DFT results

Sr3Ni2O5 in No. 71 by TPSS => net magnetic moment 0.08 μB per atom
Mn2ZnAl in No. 123 by SCAN => net magnetic moment 1.47 μB per atom
KLaMnO4 in No. 129 by PBE+U => net magnetic moment 0.43 μB per atom
Fe5Ni in No. 187 by DFT (PBE) (remark: doubtful) => net magnetic moment 0.38 μB per atom
Zr3Mn3Sn2 in P-6m2, on the lattice of Ti3Mn3Sn2 by revTPSS => net magnetic moment 0.90 μB per atom
CuCoNiAl in F-43m by PW91 (remark: not the ground state) => net magnetic moment 0.27 μB per atom
MnPd in P4/mmm by LAK (remark: doubtful: it relaxed to a cell whose proportions differ from the given one's by over 8%) => net magnetic moment 0.00 μB per atom
Cr3SnO in No. 115 by DFT (PBE) => net magnetic moment 0.00 μB per atom
LiFeSnO4 in No. 74 by PBE+U => net magnetic moment 0.00 μB per atom
Li8CoO6 in No. 185, under uniaxial strain of +2% in the [0001] direction by DFT (PBEsol) => net magnetic moment 0.33 μB per atom
Mn6Pt5Cu in No. 47, ε_biax = -2.4% in the (010) plane, all other strains zero by DFT (PBE) => net magnetic moment 2.08 μB per atom
PbFeVO5 in No. 12 by PBE+U => net magnetic moment 0.00 μB per atom
YMn2Ge2C in No. 123, in the ferromagnetic phase by r2SCAN meta-GGA => net magnetic moment 0.82 μB per atom
Fe6GaSn in P-6m2, spins ferromagnetic by DFT (PBEsol) => net magnetic moment 1.61 μB per atom
PtMnSb in No. 119 by DFT-LDA (remark: not the ground state) => net magnetic moment 0.00 μB per atom [measured: PtMnSb (F-43m): net moment = 1.37 μB/atom (at 2 K, by SQUID magnetometry, on a single crystal)]
Co2Pd3As in C2/m by DFT (PBE) => net magnetic moment 0.53 μB per atom
nickel in No. 229 by PW91 => net magnetic moment 0.55 μB per atom [measured: Ni (bcc, Im-3m): saturation moment per atom = 0.52 μB (film under 3.5 nm thick on GaAs(001))]
VNb2TaO8 in No. 6, under +6.75% shear between [010] and [100] by r2SCAN meta-GGA => net magnetic moment 0.24 μB per atom
Mn3Sn in P63/mmc, -0.5% biaxial strain in the (0001) plane by DFT (PBEsol) => net magnetic moment 1.25 μB per atom
CrCoCl3Br3 in No. 146 by rev-vdW-DF2 => net magnetic moment 0.38 μB per atom
dichromium triselenide in No. 148 by WC => net magnetic moment 0.00 μB per atom
FeCr2Te4 in No. 227 by r2SCAN meta-GGA => net magnetic moment 0.32 μB per atom
Li4Cu2Fe2O7 in No. 15 by PBE+U => net magnetic moment 0.00 μB per atom
bismuth chromite in No. 99, at 6 gigapascals by DFT (PBEsol) => net magnetic moment 0.59 μB per atom [measured: BiCrO3 (C2/c) at ambient pressure: saturation moment per atom = 0.01 μB (in a saturating field, approximate weak net moment of antiferromagnet, below 120 K)]